## Sc$_4$BiS$_2$ [Cmcm]
r2SCAN+rVV10 results
volume per atom: 20.6 Å^3/atom

## LiY$_{18}$Cu$_5$Si$_6$S$_{42}$ [R3]
r2SCANh results
bandgap calculated with spin–orbit coupling (SOC): 2.77 eV
density ρ: 3.95 g cm⁻³
decomposition energy ΔE$_d$ (compound minus competing phases): 6 meV atom⁻¹

## W5Mo4 [I4/mmm]
r²SCAN results
G-modulus: 146 GPa
E: 377 GPa

## HfVIr [Cmcm]
r²SCAN results
remark: the magnetic order is undecided
largest local moment: 0.46 μB
saturation magnetisation μ_0M_s: 0.00 T
modulus of the electron spin polarization P(E$_F$): 0.00 %
FM stabilisation energy against the most favourable competing order: -4 meV per magnetic atom

## BaNiF4 [Cmc21]
HSE06 results
volume per atom: 14.9 Å^3/atom
observed: volume = 14.59 Å³/atom (296 K, diffraction)

## Cu$_2$BeSnTe$_4$ [I$\bar{4}$], (1 0 2) surface
r2SCAN+rVV10 results
remark: may be polar
specific surface energy: 0.56 J/m2

## Cs$_3$TiTe$_3$ [C2/m]
r2SCAN+rVV10 results
formation enthalpy: -1.19 eV/atom

## La2AlGe2 [C2/c], (20-1) surface
r2SCAN+rVV10 results
work function: 3.25 eV